{"compound": "CaGaSi", "space_group": "No. 47", "system": "on the lattice of SrGaSi", "method": "HSE12+SOC", "density of states within about 0.2 eV of the Fermi level [states/eV per atom]": 0.277}
{"compound": "VPd₂", "space_group": "No. 71", "system": "-2.4% uniaxial strain along [001], other dimensions held", "method": "mBEEF", "density of states within about 0.2 eV of the Fermi level [states/eV per atom]": 0.797, "mean Fermi velocity [10⁵ m/s]": 4.100, "energy relative to the unstrained cell [meV/atom]": 8.928, "uniaxial stress, positive in tension [GPa]": -8.209}
{"compound": "La₅C", "space_group": "No. 166", "method": "SG4", "density of states within about 0.2 eV of the Fermi level [states/eV per atom]": 1.094}
{"compound": "Pt₃B₂", "space_group": "No. 167", "method": "M11-L", "density of states within about 0.2 eV of the Fermi level [states/eV per atom]": 0.132}
{"compound": "MgLuZn", "space_group": "No. 189", "method": "rMS-RPBEl", "density of states within about 0.2 eV of the Fermi level [states/eV per atom]": 0.637}
{"compound": "HfTaSi", "space_group": "No. 69", "method": "r2SCAN", "density of states within about 0.2 eV of the Fermi level [states/eV per atom]": 0.520, "Drude plasma energy (mean over directions) [eV]": 4.043, "resistivity times mean free path, ρλ (mean over directions) [10⁻¹⁶ Ω m²]": 14.69, "energy relative to the P4/nmm structure [meV/atom]": 0.54}
{"compound": "cubic perovskite strontium ferrate(IV)", "space_group": "No. 221", "system": "+1.5% biaxial strain in the (110) plane", "method": "HSE06", "density of states within about 0.2 eV of the Fermi level [states/eV per atom]": 0.081, "spin polarisation near the Fermi level [%]": 100, "largest spin moment on one atom [μB]": 3.665, "energy relative to the unstrained cell [meV/atom]": 5.347, "mean in-plane stress, positive in tension [GPa]": 4.941, "expt.": "unstrained SrFeO3 (cubic perovskite, Pm-3m): ordered moment 2.96 μB (single crystal, for Fe, 2 K, single-crystal neutron diffraction)"}
{"compound": "W2RhAl", "space_group": "I4/mmm", "method": "PBEsol", "density of states within about 0.2 eV of the Fermi level [states/eV per atom]": 0.605, "mean Fermi velocity [10⁵ m/s]": 5.148, "Drude plasma energy (mean over directions) [eV]": 6.008, "Drude plasma energy (in the basal plane) [eV]": 6.330, "Drude plasma energy (along c) [eV]": 5.303, "resistivity times mean free path, ρλ (mean over directions) [10⁻¹⁶ Ω m²]": 8.426}
{"compound": "ZrNbAs₂", "space_group": "No. 186", "method": "WC", "density of states within about 0.2 eV of the Fermi level [states/eV per atom]": 0.543}
{"compound": "CuNi₄AlP", "space_group": "No. 123", "method": "vdW-DF3-opt1", "density of states within about 0.2 eV of the Fermi level [states/eV per atom]": 0.497}
{"compound": "D019 WCo3", "space_group": "P63/mmc", "system": "-3% uniaxial strain along [0001], other dimensions held", "method": "r2SCAN", "density of states within about 0.2 eV of the Fermi level [states/eV per atom]": 0.579, "spin polarisation near the Fermi level [%]": 1.61, "largest spin moment on one atom [μB]": 0.503, "energy relative to the unstrained cell [meV/atom]": 13.48, "uniaxial stress, positive in tension [GPa]": -13.40}
{"compound": "Y3ZnAl3Si2", "space_group": "P-62m", "method": "r2SCAN", "density of states within about 0.2 eV of the Fermi level [states/eV per atom]": 0.357}
{"compound": "ZrRh₂Li", "space_group": "No. 123", "method": "rev-vdW-DF2", "density of states within about 0.2 eV of the Fermi level [states/eV per atom]": 0.489, "mean Fermi velocity [10⁵ m/s]": 4.688}
{"compound": "Nb₂MoAu", "space_group": "No. 225", "method": "r2SCAN", "density of states within about 0.2 eV of the Fermi level [states/eV per atom]": 0.906, "mean Fermi velocity [10⁵ m/s]": 3.594}
{"compound": "CuInSb", "space_group": "P4/nmm", "method": "rSCAN", "density of states within about 0.2 eV of the Fermi level [states/eV per atom]": 0.391}
{"compound": "cubic calcium ferrate(IV)", "method": "optB88-vdW", "density of states within about 0.2 eV of the Fermi level [states/eV per atom]": 0.244, "spin polarisation near the Fermi level [%]": -37.09, "largest spin moment on one atom [μB]": 2.676, "expt.": "CaFeO3 (Pnma): ordered moment 3.5 μB (for Fe, the larger of two Fe moments, in a spiral model, at 15 K, by neutron diffraction, on a powder)"}
{"compound": "IrSi₂", "space_group": "No. 225", "method": "PBEsol", "density of states within about 0.2 eV of the Fermi level [states/eV per atom]": 0.333, "mean Fermi velocity [10⁵ m/s]": 7.878, "Drude plasma energy (mean over directions) [eV]": 6.372, "resistivity times mean free path, ρλ (mean over directions) [10⁻¹⁶ Ω m²]": 10.46}
{"compound": "Ba2AgAuAs2", "space_group": "P-6m2", "method": "HSE06", "density of states within about 0.2 eV of the Fermi level [states/eV per atom]": 0.017}
{"compound": "PtNi3Ge2Si2", "space_group": "Amm2", "method": "r2SCAN", "density of states within about 0.2 eV of the Fermi level [states/eV per atom]": 0.273}
{"compound": "HfPdZn₂", "space_group": "No. 216", "method": "optB86b-vdW", "density of states within about 0.2 eV of the Fermi level [states/eV per atom]": 0.418, "mean Fermi velocity [10⁵ m/s]": 4.822}
{"compound": "SrLuZn₂Si₂", "space_group": "No. 164", "method": "PBEsol+SOC", "density of states within about 0.2 eV of the Fermi level [states/eV per atom]": 0.481}
{"compound": "MgRh₂Zn", "space_group": "No. 225", "system": "on the lattice of MgRh2Si", "method": "rMS-RPBEl", "density of states within about 0.2 eV of the Fermi level [states/eV per atom]": 0.600, "mean Fermi velocity [10⁵ m/s]": 5.946}
{"compound": "Mo2RhCu", "space_group": "Pmmm", "system": "on the lattice of Mo2RhPt", "method": "r2SCAN", "density of states within about 0.2 eV of the Fermi level [states/eV per atom]": 0.682, "mean Fermi velocity [10⁵ m/s]": 4.404}
{"compound": "cubic perovskite BaMoO₃", "space_group": "No. 221", "method": "TPSS", "density of states within about 0.2 eV of the Fermi level [states/eV per atom]": 0.386}
{"compound": "HfNbN", "space_group": "Pmn21", "method": "r2SCAN+SOC", "density of states within about 0.2 eV of the Fermi level [states/eV per atom]": 0.261}
{"compound": "L12 Pt₃Ga", "method": "LAK", "density of states within about 0.2 eV of the Fermi level [states/eV per atom]": 0.696, "mean Fermi velocity [10⁵ m/s]": 3.576}
{"compound": "SbGa2NAs2", "space_group": "Imm2", "method": "r2SCAN", "density of states within about 0.2 eV of the Fermi level [states/eV per atom]": 0.286}
{"compound": "AgCuAl₂", "space_group": "No. 8", "method": "PBEsol", "density of states within about 0.2 eV of the Fermi level [states/eV per atom]": 0.328, "mean Fermi velocity [10⁵ m/s]": 9.191, "shear modulus (Hill average) [GPa]": 27.37, "Young's modulus (Hill average) [GPa]": 75.89, "Drude plasma energy (mean over directions) [eV]": 7.831, "resistivity times mean free path, ρλ (mean over directions) [10⁻¹⁶ Ω m²]": 8.761}
{"compound": "BaSrZn", "space_group": "P4/mmm", "method": "r2SCAN", "density of states within about 0.2 eV of the Fermi level [states/eV per atom]": 0.904, "Drude plasma energy (mean over directions) [eV]": 3.371, "Drude plasma energy (in the basal plane) [eV]": 3.648, "Drude plasma energy (along c) [eV]": 2.733, "resistivity times mean free path, ρλ (mean over directions) [10⁻¹⁶ Ω m²]": 20.29, "resistivity times mean free path, ρλ (in the basal plane) [10⁻¹⁶ Ω m²]": 17.50}
{"compound": "Mg₂Pd₂Sn", "space_group": "No. 71", "method": "optB88-vdW", "density of states within about 0.2 eV of the Fermi level [states/eV per atom]": 0.404}
{"compound": "Mo₂Ru₃Al", "space_group": "No. 123", "method": "HSE06", "density of states within about 0.2 eV of the Fermi level [states/eV per atom]": 0.696, "shear modulus (Hill average) [GPa]": 130.0, "Young's modulus (Hill average) [GPa]": 338.2, "elastic constant C11 [GPa]": 434.3, "elastic constant C12 [GPa]": 169.1, "elastic constant C13 [GPa]": 240.1}
{"compound": "InSc₂Hf", "space_group": "No. 123", "method": "r2SCAN", "density of states within about 0.2 eV of the Fermi level [states/eV per atom]": 0.875, "mean Fermi velocity [10⁵ m/s]": 3.488, "Drude plasma energy (mean over directions) [eV]": 3.844, "Drude plasma energy (in the basal plane) [eV]": 4.307, "Drude plasma energy (along c) [eV]": 2.688, "resistivity times mean free path, ρλ (mean over directions) [10⁻¹⁶ Ω m²]": 13.13}